Simulation summary

Cu8Sn3GeS12 (space group P1) was studied in B3LYP, where its formation energy equals -0.44 eV/atom.
Within r2SCAN, delafossite CuCoO2 is found to have a formation energy of -1.11 eV/atom.
Within r2SCAN, Ti7TcO8(SO4)8 (space group P1) is found to have a formation energy of -2.12 eV/atom.
FeCoSi2 (space group P21) was studied in r2SCAN, where its formation energy equals -0.39 eV/atom.
Within HSE06, CaCrP2O7 (space group P-1) is found to have a formation energy of -2.59 eV/atom.
SrZr3N4 (space group Pm-3m) was studied in r²SCAN+rVV10, where its formation energy equals -1.58 eV/atom.
Within r2SCAN, NaInSb (space group C2/m) is found to have a formation energy of -0.41 eV/atom.
Within r2SCAN, hexagonal antiperovskite NaBa3N is found to have a formation energy of -0.40 eV/atom.
Ca4Mg3H14 (space group P-62m) was studied in r2SCAN, where its formation energy equals -0.50 eV/atom.
VNi2Pt (space group I4/mmm) was studied in r2SCAN, where its formation energy equals -0.34 eV/atom.
Within HSE06, Al2GeS (space group I-42d) is found to have a formation energy of -0.48 eV/atom.
Within r2SCAN, BaTaO2N (space group P4/mmm) is found to have a formation energy of -2.58 eV/atom.
Within r²SCAN+rVV10, antifluorite magnesium germanide is found to have a formation energy of -0.35 eV/atom. Measurements on it find a formation enthalpy of -27.53 kcal/mol (298 K).
AgPS (space group I-4) was studied in r²SCAN+rVV10, where its formation energy equals -0.11 eV/atom.
ZnWN2 (space group P63mc) was studied in r²SCAN+rVV10, where its formation energy equals -0.50 eV/atom.
Y2CdS4 thiospinel was studied in r2SCAN, where its formation energy equals -1.96 eV/atom.
HfVIr (space group Imma) was studied in r2SCAN, where its formation energy equals -0.79 eV/atom.
AgMg2AlTe4 (space group I-42m) was studied in HSE06+D3, where its formation energy equals -0.67 eV/atom.
LiNdTi2O6 (space group Pmc21) was studied in r2SCAN, where its formation energy equals -3.33 eV/atom.
PbTe3 (space group P-421m) was studied in HSE06+D3, where its formation energy equals -0.12 eV/atom.
Nb8Rh23Al (space group P4/mmm) was studied in r2SCAN, where its formation energy equals -0.59 eV/atom.
Within r²SCAN+rVV10, CdAu2GeTeSe3 (space group Cm) is found to have a formation energy of -0.17 eV/atom.
Within HSE06, Zn15SnTa8N24 (space group P1) is found to have a formation energy of -0.52 eV/atom.
Within r2SCAN, Sr9In3O2 (space group P-3m1) is found to have a formation energy of -1.11 eV/atom.
Within r²SCAN+rVV10, ScTe3 (space group P21/m) is found to have a formation energy of -0.80 eV/atom.
Within r²SCAN+rVV10, dithallium tritelluride (space group Cc) is found to have a formation energy of -0.18 eV/atom. When Tl2Te3 (C2/c) is measured, the formation enthalpy is -90.2 kJ/mol (at 298 K, by electromotive force measurements).
zinc telluride (space group P4/nmm) was studied in r²SCAN+D4, where its formation energy equals -0.41 eV/atom. In the lab, ZnTe (F-43m) shows a formation enthalpy of -30 kcal/mol (298 K).
Within r²SCAN+U, Sr15Cu8SnIr8O48 (space group P1) is found to have a formation energy of -1.85 eV/atom.
Within r2SCAN, Zn16Si6BPO40 (space group Cm) (no spin) is found to have a formation energy of -1.81 eV/atom.
two-layer pseudowollastonite (CaSiO3) (space group C2/c) was studied in HSE06, where its formation energy equals -3.12 eV/atom. Measurements on CaSiO3 (C2/c) find a formation enthalpy of -1630.7 kJ/mol, or -3.3802 eV/atom (α, 298 K).
LiCd2InS4 (space group I-42m) was studied in HSE06, where its formation energy equals -0.92 eV/atom.
Within r2SCAN, Gd2Os (space group Pnma) is found to have a formation energy of -0.13 eV/atom.